Computed values

Na4SrAs2 (R-3m)
functional: r2SCAN
calculated direct band gap: 1.069 eV

ordered In0.25Al0.75N (Pm), (010)-plane biaxial strain: -2%
functional: DD-RSH-CAM
calculated direct band gap: 4.210 eV

RaCaSe2 (R-3m)
functional: AK13
calculated direct band gap: 4.025 eV

Pb2BiSbSe5 (Cm), in the unit cell of Sn2BiSbSe5
functional: HISS
calculated direct band gap: 1.025 eV

Bi2S3 (R-3c), +1.6% uniaxial strain along [0001]
functional: r2SCAN
calculated direct band gap: 1.473 eV
lab value: Bi2S3 (Pnma): smallest direct gap = 1.7 eV (electrodeposited film)

In3Ga4PAs6 (Cm)
functional: HSE06
calculated direct band gap: 0.872 eV
direction-averaged hole mass mh (harmonic mean): 0.125 m_0

InS (R-3m)
functional: MN12-SX
calculated direct band gap: 1.220 eV
lab value: InS (Pnnm): smallest direct gap = 2.45 eV (single crystal, 290 K, electroreflectance)

zircon-type BiVO4, (001)-plane biaxial strain: -1.6%
functional: HISS
calculated direct band gap: 4.040 eV

TiMnIrSn (F-43m)
functional: LDA
remark: doubtful: the gap is so narrow that the bands may be crossed or inverted
calculated direct band gap: 0.162 eV

CdZn4O5 (I4/mmm)
functional: AM05+U
remark: doubtful: the gap is so narrow that the bands may be crossed or inverted
calculated direct band gap: 1.685 eV

GaB4As4Sb (Imm2), in the unit cell of GaB4P4Sb
functional: optPBE-vdW
remark: doubtful: the gap is so narrow that the bands may be crossed or inverted
calculated direct band gap: 0.037 eV

MgCd2ZnTe4 (Pmm2)
functional: DD-r2SCANH
calculated direct band gap: 2.452 eV

In2Ga3P4As (R3m)
functional: r2SCAN-L
calculated direct band gap: 0.459 eV

ordered SnZnSe1.5Te0.5 (Cm)
functional: r2SCAN+rVV10
calculated direct band gap: 0.879 eV

ZnZrF6 (R-3), under uniaxial strain of +1.6% in the [0001] direction, other dimensions fixed
functional: HLE16
calculated direct band gap: 6.887 eV

ordered In0.5Al0.5MoO4 (P-3m1), (0001)-plane biaxial strain: +1%
functional: DD-r2SCANH
calculated direct band gap: 5.193 eV

MgTiF6 (Fm-3m), in the unit cell of MgZrF6
functional: HSE06
calculated direct band gap: 6.617 eV

MoTe2 (P-6m2)
functional: RS-DDH
calculated direct band gap: 1.417 eV
lab value: MoTe2 (P63/mmc): smallest direct gap = 1.06 eV (spectroscopic ellipsometry)

MgHg3S4 (P3m1), +2.25% shear strain between [1-100] and [0001]
functional: HSE06
calculated direct band gap: 0.980 eV
strain energy: 0.631 meV/atom
τ: 0.357 GPa

SrYAuSTe2 (Cmcm)
functional: PBE0
calculated direct band gap: 2.104 eV

AgNO3 (R-3c), +4.5% shear strain between [0001] and [11-20]
functional: HSE06
calculated direct band gap: 3.436 eV

ordered AlAs0.4Sb0.6 (I-4m2)
functional: HSE06
calculated direct band gap: 1.714 eV

CsSnF2Br (Cm), under uniaxial strain of +1.5% in the [010] direction, other dimensions fixed
functional: DD-PBE0
calculated direct band gap: 5.170 eV

ordered Sc0.5Al0.5N (P3m1), (0001)-plane biaxial strain: -2.4%
functional: LDA (VWN)
calculated direct band gap: 2.821 eV